Relaxed structures from a DFT study of Rh on Nb's site in Nb2O5 (C2/c)

They can include metastable forms and reference structures, such as a clean host or a free molecule. Learned potentials proposed many of the starting structures, and made any amorphous part.

A periodic cell (Nb47O120Rh, charge +3, atomic moments summing to 1 μB), relaxed in r2SCAN with forces of up to 0.15 eV/Å left:
168
Lattice="-12.7944 0 -0.0595 -3.5454 7.3394 -10.813 -3.5454 -7.3394 -10.813" pbc="T T T"
O -17.486 -0.266 -20.941
O -7.322 0.51 -20.216
O -10.221 -0.355 -19.634
O -12.758 0.283 -19.147
O -15.626 -0.271 -18.773
O -18.15 0.397 -18.333
O -11.731 -2.085 -18.25
Nb -9.934 -1.191 -17.568
Nb -6.382 -1.2 -17.568
O -8.154 -0.447 -17.577
Nb -16.296 1.264 -17.596
Nb -12.751 1.268 -17.613
O -14.534 2.013 -17.624
O -17.367 -2.075 -16.968
O -17.358 2.797 -16.985
O -10.966 0.356 -16.929
O -13.496 -0.268 -16.468
O -7.102 -2.723 -16.415
O -7.093 2.169 -16.429
O -16.325 0.274 -16.075
O -9.93 2.721 -16.06
O -9.929 -2.176 -16.036
O -12.458 -2.792 -15.553
O -12.452 2.088 -15.569
O -6.052 -0.349 -15.546
O -8.881 -4.439 -14.864
Nb -10.665 -3.708 -14.875
Nb -7.096 -3.715 -14.877
O -15.267 -1.991 -14.909
Nb -17.054 -1.269 -14.915
Nb -13.493 -1.243 -14.933
O -8.871 0.456 -14.879
Nb -10.649 1.194 -14.881
Nb -7.085 1.187 -14.892
O -15.271 2.891 -14.932
Nb -17.049 3.626 -14.932
Nb -13.485 3.616 -14.924
O -5.287 -2.809 -14.203
O -11.681 -0.353 -14.228
O -5.288 2.093 -14.214
O -11.704 4.553 -14.232
O -14.2 0.29 -13.761
O -14.244 5.171 -13.783
O -14.224 -4.641 -13.687
O -7.804 -2.172 -13.712
O -7.814 2.718 -13.721
O -17.05 -5.17 -13.387
O -17.047 -0.275 -13.387
O -10.663 2.191 -13.354
O -17.045 4.616 -13.398
O -10.661 -2.711 -13.345
O -13.181 -2.065 -12.88
O -13.185 2.824 -12.868
O -6.775 -4.537 -12.831
O -6.768 0.357 -12.844
O -6.777 5.244 -12.844
Nb -14.227 6.14 -12.258
Nb -11.382 -6.083 -12.2
Nb -7.797 -6.077 -12.179
O -9.604 -5.365 -12.153
Nb -14.153 -3.56 -12.217
Nb -4.965 -3.632 -12.171
O -15.972 -2.928 -12.186
Nb -7.784 -1.18 -12.184
Nb -11.342 -1.138 -12.21
O -9.573 -0.435 -12.179
Nb -14.2 1.272 -12.225
Nb -4.968 1.273 -12.17
O -15.98 2.003 -12.22
Nb -11.39 3.729 -12.189
Nb -7.815 3.707 -12.19
O -9.6 4.443 -12.184
Nb -4.975 6.146 -12.176
O -12.391 0.372 -11.552
O -12.45 -4.553 -11.526
O -5.996 -2.098 -11.507
O -6.004 2.806 -11.512
O -12.424 5.284 -11.502
O -14.907 -0.284 -11.059
O -8.519 -2.718 -11.019
O -8.524 2.184 -11.011
O -14.913 4.68 -11.013
O -8.524 7.07 -11.011
O -14.938 -5.224 -10.904
O -11.391 -2.164 -10.677
O -11.376 2.738 -10.661
O -11.488 -7.061 -10.631
O -4.913 -4.647 -10.643
O -4.963 0.277 -10.638
O -4.96 5.176 -10.63
O -13.917 -2.851 -10.167
O -13.891 2.095 -10.177
O -7.445 -5.244 -10.131
O -7.483 -0.349 -10.142
O -7.474 4.541 -10.145
Nb -5.64 -6.155 -9.485
O -10.295 -4.442 -9.503
Nb -12.053 -3.671 -9.525
Nb -8.5 -3.706 -9.488
O -3.9 -1.987 -9.457
Nb -14.916 -1.252 -9.517
Nb -5.678 -1.248 -9.467
O -10.302 0.46 -9.497
Nb -12.084 1.187 -9.497
Nb -8.518 1.188 -9.482
O -3.896 2.901 -9.47
Nb -14.909 3.62 -9.512
Nb -5.68 3.629 -9.468
O -10.26 5.329 -9.456
Nb -12.015 6.027 -9.47
Nb -8.466 6.088 -9.478
Rh -14.837 -6.107 -9.33
O -13.126 -5.279 -8.863
O -13.108 -0.363 -8.857
O -6.71 -2.795 -8.815
O -6.716 2.098 -8.807
O -13.11 4.544 -8.844
O -2.825 -4.617 -8.323
O -9.228 -2.18 -8.322
O -2.837 0.284 -8.301
O -9.234 2.718 -8.308
O -2.839 5.185 -8.298
O -5.643 -5.156 -7.961
O -12.085 -2.729 -7.972
O -12.087 2.176 -7.966
O -5.68 -0.263 -7.932
O -5.675 4.622 -7.935
O -8.168 -4.537 -7.452
O -14.598 -2.084 -7.475
O -14.605 2.822 -7.481
O -8.199 0.357 -7.442
Nb -6.394 -3.614 -6.769
Nb -2.822 -3.616 -6.754
O -4.605 -2.896 -6.775
Nb -12.8 -1.168 -6.803
Nb -9.232 -1.18 -6.792
O -11.011 -0.452 -6.806
Nb -6.401 1.269 -6.762
Nb -2.833 1.274 -6.766
O -4.617 1.999 -6.76
Nb -12.795 3.712 -6.791
Nb -9.231 3.718 -6.782
O -11.014 4.448 -6.798
O -13.826 0.368 -6.155
O -7.423 -2.085 -6.108
O -7.434 2.804 -6.1
O -9.941 -2.724 -5.636
O -3.556 -0.269 -5.6
O -9.959 2.193 -5.605
O -12.793 -2.17 -5.28
O -12.796 2.728 -5.261
O -6.399 0.279 -5.228
O -2.52 -2.813 -4.753
O -8.92 -0.347 -4.745
O -2.522 2.091 -4.718
O -5.336 -1.987 -4.068
Nb -7.117 -1.258 -4.069
Nb -3.547 -1.264 -4.075
O -11.733 0.448 -4.105
Nb -13.515 1.179 -4.106
Nb -9.957 1.185 -4.086
O -1.753 -0.363 -3.402
O -8.154 2.091 -3.388
O -4.265 0.272 -2.894
O -7.119 -0.274 -2.521
O -9.651 0.353 -2.039
O -12.454 -0.433 -1.401
O -2.452 0.355 -0.69

A periodic cell (Nb19O50Rh, charge +4, net moment 2 μB), relaxed in HSE06 with forces of up to 0.12 eV/Å left:
70
Lattice="6.3972 -7.3394 0.0298 -7.8231 -2.4465 5.3619 -4.9713 -7.3394 -5.4214" pbc="T T T"
Nb -0.913 -13.4 -4.076
Nb -3.491 -10.892 -4.068
O -5.302 -6.791 -3.915
Rh -3.711 -5.942 -3.516
O -1.691 -10.102 -3.394
O -1.717 -14.984 -3.349
O -4.207 -9.443 -2.863
O 1.965 -11.844 -2.827
O -0.823 -7.588 -2.661
O -0.756 -12.461 -2.576
O -7.116 -10.056 -2.591
O -3.233 -11.81 -2.078
O 3.179 -9.486 -1.994
O -3.331 -6.918 -1.937
Nb -4.13 -13.249 -1.379
Nb -7.865 -8.574 -1.416
Nb -1.368 -6.081 -1.374
Nb 2.199 -6.116 -1.392
O 0.389 -5.449 -1.361
O -5.989 -12.893 -1.313
Nb -1.365 -10.939 -1.329
O 0.424 -10.315 -1.269
Nb -4.311 -8.64 -1.274
O -6.078 -7.942 -1.325
Nb 2.228 -10.803 -0.983
O -2.556 -14.395 -0.702
O -8.849 -11.902 -0.708
O -2.448 -9.465 -0.71
O 3.966 -7.019 -0.675
O -2.441 -4.548 -0.666
O -4.955 -10.16 -0.182
O -4.907 -5.205 -0.189
O -4.913 -15.558 -0.115
O 1.484 -7.565 -0.103
O 1.51 -2.525 -0.094
O -7.779 -14.479 0.075
O -1.517 -12.008 0.086
O -8.041 -9.583 0.084
O -1.452 -7.101 0.097
O -1.425 -2.206 0.128
O -10.8 -9.345 0.176
O -4.009 -12.695 0.631
O -3.95 -7.737 0.647
O 2.457 -5.163 0.698
O -3.944 -2.748 0.702
Nb -8.337 -11.138 1.307
O -0.35 -9.256 1.322
Nb -2.124 -8.582 1.306
O -6.757 -6.836 1.28
Nb -8.538 -6.204 1.297
Nb -4.941 -6.211 1.283
O -6.653 -11.773 1.428
Nb -4.822 -11.069 1.38
Nb 1.357 -8.449 1.437
O -0.27 -4.329 1.392
Nb -2.056 -3.752 1.371
O -3.164 -10.16 1.966
O -3.139 -5.231 2.002
O -9.683 -7.655 2.065
O -5.698 -4.658 2.391
O -5.658 -9.552 2.501
O 0.73 -7.044 2.605
O -8.58 -5.178 2.737
O -2.164 -7.614 2.795
O -4.651 -7.009 3.344
O -4.649 -2.142 3.266
Nb -5.637 -3.702 3.841
O -1.045 -10.395 3.941
Nb -2.822 -10.996 4.047
Nb -2.842 -6.121 4.019

A periodic cell (Nb19O50Rh, charge +3, net moment 1 μB), relaxed in HSE06 with forces of up to 0.15 eV/Å left:
70
Lattice="6.3972 -7.3394 0.0298 -7.8231 -2.4465 5.3619 -4.9713 -7.3394 -5.4214" pbc="T T T"
Nb -0.848 -13.434 -4.094
Nb -3.552 -10.976 -4.068
O -5.226 -6.764 -3.927
Rh -3.487 -6.069 -3.865
O -1.728 -14.992 -3.385
O -1.712 -10.118 -3.397
O -4.215 -9.482 -2.856
O 2.175 -11.962 -2.79
O -0.715 -12.482 -2.608
O -7.153 -10.043 -2.605
O -0.92 -7.588 -2.585
O -3.234 -11.866 -2.096
O -3.225 -6.966 -2.103
O 3.178 -9.447 -2.024
Nb -4.178 -13.331 -1.424
O -6.017 -12.833 -1.363
Nb -1.395 -10.93 -1.373
Nb -7.895 -8.548 -1.412
Nb 2.225 -6.099 -1.383
Nb -1.321 -6.036 -1.353
Nb 2.185 -10.972 -1.29
O 0.379 -10.324 -1.318
O -6.095 -7.92 -1.334
O 0.424 -5.402 -1.337
Nb -4.389 -8.746 -1.231
O -2.544 -14.372 -0.7
O -8.84 -11.889 -0.686
O -2.456 -9.457 -0.719
O 3.972 -7.001 -0.689
O -2.429 -4.558 -0.71
O -5.016 -10.19 -0.21
O -4.926 -5.177 -0.177
O 1.476 -7.583 -0.129
O 1.476 -2.614 -0.109
O -5.063 -14.992 0.01
O -7.793 -14.446 0.061
O -1.502 -12.001 0.059
O -8.013 -9.526 0.111
O -1.439 -7.062 0.105
O -1.431 -2.159 0.111
O -10.401 -10.023 0.615
O -3.955 -7.7 0.584
O -3.934 -2.777 0.635
O -4 -12.625 0.652
O 2.477 -5.195 0.71
Nb -8.476 -11.096 1.306
O -0.353 -9.239 1.309
Nb -2.129 -8.567 1.289
Nb 1.427 -8.582 1.336
O -6.739 -6.803 1.292
Nb -8.509 -6.151 1.273
Nb -4.934 -6.167 1.301
O -0.343 -4.306 1.34
Nb -2.165 -3.697 1.33
O -6.73 -11.68 1.421
Nb -4.873 -11.106 1.413
O -3.191 -10.126 1.938
O -9.56 -7.671 1.957
O -3.157 -5.219 1.985
O -5.666 -9.512 2.499
O -5.67 -4.646 2.479
O 0.743 -7.09 2.595
O -8.556 -5.143 2.744
O -2.175 -7.595 2.772
O -4.639 -7.002 3.341
O -4.672 -2.118 3.33
Nb -5.672 -3.662 3.939
Nb -2.829 -10.984 4.017
O -1.05 -10.315 4.022
Nb -2.849 -6.086 4.016

A periodic cell (Nb19O50Rh, charge +2, net moment 2 μB), relaxed in HSE06 with forces of up to 0.16 eV/Å left:
70
Lattice="6.3972 -7.3394 0.0298 -7.8231 -2.4465 5.3619 -4.9713 -7.3394 -5.4214" pbc="T T T"
Nb -0.822 -13.453 -4.093
Nb -3.541 -11.005 -4.061
O -5.247 -6.758 -3.92
Rh -3.51 -6.08 -3.833
O -1.727 -15.001 -3.375
O -1.721 -10.12 -3.383
O -4.232 -9.496 -2.854
O 2.17 -11.946 -2.792
O -0.727 -12.485 -2.614
O -7.166 -10.051 -2.609
O -0.729 -7.612 -2.582
O -3.236 -11.873 -2.087
O 3.184 -9.448 -1.999
O -3.26 -6.976 -2.049
Nb -4.186 -13.338 -1.399
O -6.019 -12.837 -1.357
Nb -1.399 -10.926 -1.37
Nb -7.872 -8.557 -1.407
Nb -4.262 -8.535 -1.357
Nb -1.403 -6.073 -1.375
Nb 2.171 -6.093 -1.368
O 0.375 -5.434 -1.357
Nb 2.195 -10.948 -1.299
O 0.373 -10.321 -1.323
O -6.082 -7.95 -1.331
O -2.533 -14.385 -0.7
O -8.849 -11.906 -0.721
O -2.452 -9.451 -0.725
O 3.97 -7.006 -0.67
O -2.431 -4.551 -0.694
O -4.932 -10.086 -0.173
O -4.93 -5.171 -0.159
O 1.472 -7.585 -0.109
O 1.476 -2.629 -0.092
O -5.053 -15 0.03
O -7.816 -14.444 0.074
O -1.493 -11.998 0.068
O -8.018 -9.548 0.101
O -1.463 -7.082 0.091
O -1.438 -2.17 0.125
O -3.977 -12.621 0.631
O -3.951 -7.689 0.635
O -3.946 -2.778 0.648
O -10.404 -10.05 0.659
O 2.464 -5.212 0.706
Nb -8.448 -11.095 1.333
Nb -4.887 -11.04 1.328
O -0.359 -9.239 1.32
Nb -2.147 -8.583 1.315
O -6.759 -6.808 1.282
Nb -4.947 -6.169 1.304
Nb -8.529 -6.15 1.27
Nb -2.159 -3.71 1.328
O -6.705 -11.716 1.356
Nb 1.421 -8.589 1.356
O -0.342 -4.322 1.35
O -3.159 -10.131 1.966
O -9.582 -7.697 1.974
O -3.162 -5.225 1.994
O -5.654 -9.53 2.525
O -5.691 -4.645 2.489
O 0.744 -7.097 2.611
O -8.566 -5.162 2.745
O -2.171 -7.599 2.79
O -4.683 -2.129 3.338
O -4.659 -7.01 3.358
Nb -2.855 -10.986 4.027
O -1.063 -10.341 4.034
Nb -2.863 -6.087 4.023
Nb -5.673 -3.668 3.952

A periodic cell (Nb19O50Rh, charge +1, net moment 3 μB), relaxed in HSE06 with forces of up to 0.14 eV/Å left:
70
Lattice="6.3972 -7.3394 0.0298 -7.8231 -2.4465 5.3619 -4.9713 -7.3394 -5.4214" pbc="T T T"
Nb -0.656 -13.517 -4.055
Nb -3.522 -11.043 -4.092
O -5.319 -6.793 -4.006
Rh -3.491 -6.103 -3.86
O -1.732 -15.017 -3.364
O -1.732 -10.106 -3.395
O 2.168 -11.965 -2.804
O -4.24 -9.517 -2.845
O -0.753 -12.465 -2.598
O -7.159 -10.057 -2.605
O -0.738 -7.601 -2.594
O -3.26 -11.869 -2.079
O -3.257 -6.98 -2.057
O 3.177 -9.454 -2
Nb -4.19 -13.338 -1.392
Nb -1.393 -10.957 -1.387
Nb -7.861 -8.546 -1.41
Nb -4.248 -8.544 -1.373
Nb -1.405 -6.075 -1.375
O 0.374 -5.436 -1.352
O -6.028 -12.835 -1.346
Nb 2.188 -10.965 -1.314
O 0.377 -10.323 -1.33
O -6.072 -7.937 -1.342
Nb 2.18 -6.077 -1.33
O -2.536 -14.375 -0.687
O -8.853 -11.892 -0.714
O -2.45 -9.457 -0.726
O 3.963 -7.004 -0.657
O -2.437 -4.558 -0.7
O -4.937 -10.072 -0.152
O -4.931 -5.167 -0.156
O 1.466 -7.584 -0.106
O 1.468 -2.632 -0.105
O -5.029 -15.055 -0.008
O -7.836 -14.43 0.073
O -1.494 -11.99 0.073
O -7.974 -9.539 0.092
O -1.462 -7.082 0.088
O -1.448 -2.182 0.112
O -3.983 -12.607 0.647
O -3.948 -7.684 0.645
O -10.439 -10.038 0.688
O 2.441 -5.195 0.677
O -3.945 -2.776 0.652
O -6.723 -11.699 1.348
Nb -8.482 -11.082 1.317
Nb -4.913 -11.034 1.342
O -0.347 -9.223 1.332
Nb -2.142 -8.596 1.316
O -6.757 -6.791 1.29
Nb -4.946 -6.171 1.308
Nb -8.541 -6.148 1.279
O -0.352 -4.328 1.336
Nb -2.154 -3.709 1.329
Nb 1.449 -8.579 1.364
O -3.153 -10.126 1.981
O -9.558 -7.687 1.973
O -3.161 -5.224 1.993
O -5.677 -4.636 2.503
O -5.639 -9.53 2.559
O 0.736 -7.087 2.617
O -2.173 -7.597 2.787
O -8.57 -5.155 2.753
O -4.658 -7 3.352
O -4.68 -2.124 3.353
Nb -2.857 -10.974 4.032
O -1.068 -10.333 4.013
Nb -2.87 -6.085 4.025
Nb -5.681 -3.654 3.966

A periodic cell (Nb19O50Rh, net moment 2 μB), relaxed in HSE06 with forces of up to 0.23 eV/Å left:
70
Lattice="6.3972 -7.3394 0.0298 -7.8231 -2.4465 5.3619 -4.9713 -7.3394 -5.4214" pbc="T T T"
Nb -0.632 -13.534 -4.061
Nb -3.518 -11.053 -4.097
O -5.306 -6.813 -4.052
Rh -3.464 -6.105 -3.884
O -1.73 -15.02 -3.394
O -1.751 -10.125 -3.393
O 2.161 -11.978 -2.812
O -4.241 -9.535 -2.833
O -0.746 -12.482 -2.594
O -7.143 -10.052 -2.62
O -0.756 -7.597 -2.577
O -3.255 -11.888 -2.054
O -3.252 -6.979 -2.071
O 3.155 -9.454 -2.01
Nb -4.193 -13.36 -1.369
Nb -1.405 -10.969 -1.402
Nb -7.837 -8.534 -1.413
Nb -4.246 -8.541 -1.372
O -6.045 -7.9 -1.38
Nb -1.413 -6.074 -1.368
O -6.021 -12.838 -1.337
Nb 2.169 -10.976 -1.327
O 0.372 -10.332 -1.345
Nb 2.174 -6.076 -1.315
O 0.369 -5.439 -1.343
O -2.5 -14.357 -0.684
O -8.839 -11.907 -0.725
O -2.447 -9.452 -0.726
O 3.955 -7.005 -0.658
O -2.445 -4.558 -0.707
O -4.941 -10.052 -0.148
O 1.456 -7.591 -0.1
O -4.939 -5.148 -0.139
O 1.442 -2.713 -0.138
O -4.96 -15.032 -0.016
O -7.838 -14.436 0.079
O -1.49 -11.974 0.081
O -7.847 -9.507 0.069
O -1.469 -7.077 0.093
O -1.46 -2.186 0.096
O -10.343 -10.149 0.621
O -3.953 -2.78 0.648
O -3.991 -12.599 0.663
O -3.954 -7.662 0.66
O 2.443 -5.216 0.684
O -6.782 -11.642 1.3
Nb -8.626 -11.005 1.285
Nb -5.001 -11.046 1.333
O -0.356 -9.214 1.337
Nb -2.166 -8.607 1.324
O -6.754 -6.768 1.308
Nb -8.548 -6.144 1.282
Nb -4.953 -6.135 1.344
O -0.36 -4.341 1.341
Nb -2.148 -3.708 1.323
Nb 1.448 -8.59 1.371
O -3.167 -10.12 1.987
O -9.522 -7.689 1.959
O -3.147 -5.225 1.998
O -5.647 -9.53 2.572
O 0.737 -7.095 2.63
O -5.637 -4.632 2.579
O -2.172 -7.599 2.792
O -8.575 -5.151 2.762
O -4.651 -7.01 3.365
O -4.666 -2.108 3.361
Nb -2.871 -10.978 4.012
O -1.083 -10.329 4.014
Nb -2.869 -6.085 4.034
Nb -5.688 -3.604 4.053

A periodic cell (Nb19O50Rh, charge -1, net moment 1 μB), relaxed in HSE06 with forces of up to 0.32 eV/Å left:
70
Lattice="6.3972 -7.3394 0.0298 -7.8231 -2.4465 5.3619 -4.9713 -7.3394 -5.4214" pbc="T T T"
Nb -0.618 -13.54 -4.082
Nb -3.527 -11.088 -4.053
O -5.307 -6.77 -4.101
Rh -3.436 -6.076 -3.894
O -1.716 -15.041 -3.403
O -1.757 -10.123 -3.393
O 2.183 -11.964 -2.818
O -4.248 -9.546 -2.822
O -0.738 -12.495 -2.6
O -7.135 -10.06 -2.624
O -0.756 -7.592 -2.583
O -3.244 -6.988 -2.066
O -3.25 -11.93 -2.012
O 3.147 -9.444 -2.003
O -6.048 -12.795 -1.361
Nb -1.472 -11.032 -1.41
O 0.34 -10.361 -1.371
Nb -7.829 -8.529 -1.41
Nb -4.233 -8.539 -1.371
O -6.031 -7.898 -1.387
Nb -1.435 -6.073 -1.374
Nb -4.278 -13.508 -1.29
Nb 2.129 -10.966 -1.334
Nb 2.162 -6.073 -1.312
O 0.361 -5.444 -1.345
O -2.417 -14.346 -0.691
O -8.842 -11.902 -0.724
O -2.452 -9.455 -0.712
O 3.955 -7 -0.665
O -2.448 -4.561 -0.713
O -4.92 -14.958 -0.129
O -4.947 -10.036 -0.135
O 1.459 -7.607 -0.116
O -4.942 -5.146 -0.14
O 1.45 -2.716 -0.089
O -7.859 -14.414 0.072
O -1.461 -11.963 0.115
O -7.833 -9.515 0.067
O -1.467 -7.073 0.091
O -1.464 -2.179 0.102
O -10.324 -10.134 0.614
O -3.955 -2.786 0.646
O -3.962 -12.558 0.685
O -3.952 -7.653 0.666
O 2.428 -5.23 0.679
O -6.781 -11.647 1.301
Nb -8.628 -11.01 1.286
Nb -5 -11.043 1.334
O -0.354 -9.21 1.342
Nb -2.162 -8.609 1.318
O -6.744 -6.77 1.325
Nb -8.543 -6.136 1.289
Nb -4.956 -6.128 1.35
O -0.373 -4.347 1.328
Nb -2.16 -3.705 1.316
Nb 1.453 -8.576 1.377
O -9.494 -7.665 1.947
O -3.163 -10.112 1.995
O -3.158 -5.222 1.996
O -5.648 -9.524 2.572
O 0.754 -7.098 2.595
O -5.638 -4.637 2.603
O -2.174 -7.592 2.782
O -8.568 -5.15 2.781
O -4.659 -7.01 3.362
O -4.661 -2.118 3.365
Nb -2.877 -10.982 4.01
O -1.087 -10.337 4.017
Nb -2.877 -6.074 4.026
Nb -5.692 -3.601 4.08

A periodic cell (Nb19O50Rh, charge -2), relaxed in HSE06 with forces of up to 0.20 eV/Å left:
70
Lattice="6.3972 -7.3394 0.0298 -7.8231 -2.4465 5.3619 -4.9713 -7.3394 -5.4214" pbc="T T T"
Nb -0.607 -13.539 -4.094
O -5.313 -6.779 -4.091
Nb -3.531 -11.102 -4.033
Rh -3.438 -6.103 -3.851
O -1.707 -15.044 -3.408
O -1.752 -10.117 -3.401
O 2.179 -11.951 -2.801
O -4.249 -9.533 -2.825
O -0.724 -12.501 -2.605
O -7.127 -10.056 -2.628
O -0.755 -7.59 -2.587
O -3.229 -11.901 -2.038
O 3.15 -9.433 -2.009
O -3.238 -6.999 -1.998
O -6.072 -12.748 -1.396
Nb -1.51 -11.062 -1.42
O 0.323 -10.366 -1.381
Nb -7.827 -8.52 -1.412
Nb -4.233 -8.544 -1.36
O -6.028 -7.893 -1.381
Nb -1.453 -6.075 -1.37
O 0.357 -5.45 -1.35
Nb 2.104 -10.96 -1.335
Nb 2.153 -6.071 -1.315
Nb -4.338 -13.597 -1.237
O -2.386 -14.334 -0.692
O -8.835 -11.905 -0.734
O -2.451 -9.451 -0.7
O 3.959 -7 -0.672
O -2.446 -4.557 -0.71
O -4.91 -14.92 -0.175
O -4.945 -10.033 -0.125
O 1.464 -7.613 -0.129
O -4.948 -5.144 -0.132
O 1.454 -2.714 -0.075
O -7.849 -14.415 0.064
O -1.457 -11.963 0.123
O -7.82 -9.51 0.063
O -1.454 -7.065 0.103
O -1.464 -2.174 0.1
O -10.292 -10.156 0.584
O -3.958 -12.559 0.68
O -3.951 -7.652 0.68
O 2.42 -5.229 0.666
O -3.953 -2.779 0.657
O -6.776 -11.652 1.29
Nb -5.006 -11.053 1.339
Nb -8.641 -11.005 1.279
O -0.355 -9.217 1.341
Nb -2.158 -8.616 1.312
O -6.744 -6.777 1.332
Nb -8.545 -6.144 1.29
O -0.38 -4.339 1.315
Nb -2.171 -3.698 1.312
Nb 1.448 -8.552 1.389
Nb -4.962 -6.126 1.358
O -3.156 -10.113 1.997
O -9.488 -7.658 1.952
O -3.16 -5.223 1.992
O -5.648 -9.524 2.568
O 0.764 -7.096 2.565
O -5.635 -4.643 2.608
O -2.17 -7.593 2.778
O -8.565 -5.149 2.782
O -4.665 -7.014 3.36
O -4.653 -2.122 3.362
Nb -2.881 -10.986 4.002
O -1.086 -10.337 4.017
Nb -2.862 -6.065 4.016
Nb -5.692 -3.604 4.094

A periodic cell (Nb19O50Rh, charge +4), relaxed in HSE06 with forces of up to 0.22 eV/Å left:
70
Lattice="6.3972 -7.3394 0.0298 -7.8231 -2.4465 5.3619 -4.9713 -7.3394 -5.4214" pbc="T T T"
Nb -0.787 -13.441 -4.08
Nb -3.532 -11.009 -4.073
O -5.171 -6.708 -3.973
Rh -3.484 -6.071 -3.869
O -1.712 -14.993 -3.369
O -1.706 -10.123 -3.382
O 2.192 -11.99 -2.835
O -4.214 -9.502 -2.85
O -0.705 -12.48 -2.597
O -7.156 -10.057 -2.604
O -0.821 -7.559 -2.646
O -3.213 -11.87 -2.084
O -3.247 -6.944 -2.118
O 3.173 -9.477 -1.995
Nb -4.187 -13.325 -1.409
O -6.03 -12.813 -1.375
Nb -1.4 -10.907 -1.396
Nb -7.858 -8.564 -1.425
O -6.065 -7.93 -1.367
Nb 2.201 -6.096 -1.362
O 0.399 -5.436 -1.355
O 0.393 -10.328 -1.347
Nb -4.276 -8.576 -1.341
Nb -1.368 -6.078 -1.345
Nb 2.196 -10.931 -1.248
O -2.561 -14.386 -0.668
O -8.846 -11.912 -0.69
O -2.438 -9.441 -0.732
O 3.97 -7.022 -0.669
O -2.428 -4.57 -0.72
O -4.933 -10.102 -0.186
O -4.909 -5.19 -0.189
O 1.473 -7.579 -0.105
O 1.486 -2.616 -0.09
O -4.963 -14.973 0.028
O -7.715 -14.502 0.064
O -1.497 -11.97 0.078
O -7.986 -9.542 0.084
O -1.441 -7.093 0.104
O -1.438 -2.188 0.126
O -3.999 -12.638 0.645
O -3.94 -7.696 0.622
O -3.942 -2.794 0.627
O 2.514 -5.196 0.695
O -10.492 -9.945 0.775
Nb -8.485 -6.088 1.233
Nb -8.455 -11.111 1.276
Nb -4.892 -11.023 1.348
O -0.341 -9.25 1.321
Nb -2.124 -8.604 1.319
O -6.748 -6.805 1.269
Nb -4.919 -6.183 1.296
O -0.331 -4.332 1.343
Nb -2.138 -3.713 1.331
O -6.726 -11.7 1.38
Nb 1.43 -8.57 1.36
O -3.161 -10.142 1.966
O -9.638 -7.717 1.951
O -3.159 -5.231 2.002
O -5.644 -9.54 2.525
O -5.689 -4.65 2.479
O 0.749 -7.089 2.607
O -8.565 -5.166 2.747
O -2.155 -7.601 2.783
O -4.636 -7.012 3.351
O -4.677 -2.132 3.355
Nb -5.673 -3.68 3.934
Nb -2.841 -10.988 4.04
O -1.054 -10.329 4.046
Nb -2.838 -6.099 3.999

A periodic cell (Nb19O50Rh, charge +4), relaxed in HSE06 with forces of up to 0.19 eV/Å left:
70
Lattice="6.3972 -7.3394 0.0298 -7.8231 -2.4465 5.3619 -4.9713 -7.3394 -5.4214" pbc="T T T"
Nb -0.857 -13.418 -4.081
Nb -3.54 -10.961 -4.065
O -5.219 -6.898 -4.036
Rh -3.489 -6.081 -3.833
O -1.723 -15.006 -3.354
O -1.686 -10.113 -3.383
O -4.206 -9.502 -2.863
O 1.983 -12.072 -2.813
O -0.733 -12.507 -2.579
O -7.134 -10.062 -2.588
O -0.757 -7.537 -2.635
O -3.209 -11.842 -2.067
O -3.263 -6.97 -2.054
O 3.146 -9.529 -2.037
Nb -4.191 -13.258 -1.379
O -6.022 -12.816 -1.367
Nb -1.366 -10.844 -1.448
O 0.424 -10.304 -1.377
Nb -7.865 -8.527 -1.433
Nb -4.265 -8.525 -1.36
O -6.062 -7.917 -1.39
Nb 2.195 -6.111 -1.374
Nb -1.364 -6.112 -1.314
O 0.395 -5.451 -1.327
Nb 2.232 -10.836 -1.055
O -2.524 -14.351 -0.684
O -8.843 -11.911 -0.709
O -2.409 -9.436 -0.748
O 3.97 -7.05 -0.684
O -2.441 -4.578 -0.727
O -4.919 -10.085 -0.196
O -4.93 -5.215 -0.218
O 1.478 -7.583 -0.094
O 1.483 -2.633 -0.114
O -5 -15.024 0.007
O -7.764 -14.477 0.08
O -1.419 -11.901 0.083
O -8.022 -9.519 0.085
O -1.431 -7.099 0.146
O -1.466 -2.229 0.104
O -3.979 -12.63 0.612
O -10.397 -10.047 0.638
O -3.932 -7.713 0.623
O 2.491 -5.2 0.71
O -3.968 -2.791 0.662
Nb -8.398 -5.982 1.138
O -6.706 -11.706 1.328
Nb -8.429 -11.065 1.288
Nb -4.892 -11.018 1.316
O -0.353 -9.258 1.339
Nb -2.145 -8.606 1.342
O -6.726 -6.82 1.27
Nb -4.905 -6.173 1.289
Nb 1.364 -8.477 1.436
O -0.309 -4.366 1.369
Nb -2.089 -3.725 1.367
O -3.165 -10.158 1.98
O -9.64 -7.705 1.965
O -3.148 -5.231 1.976
O -5.656 -9.547 2.515
O -5.666 -4.657 2.47
O 0.73 -7.062 2.619
O -8.583 -5.183 2.723
O -2.158 -7.614 2.804
O -4.669 -2.12 3.336
O -4.633 -7.022 3.355
Nb -5.651 -3.672 3.93
Nb -2.826 -11.008 4.023
O -1.055 -10.359 4.045
Nb -2.864 -6.109 4.033
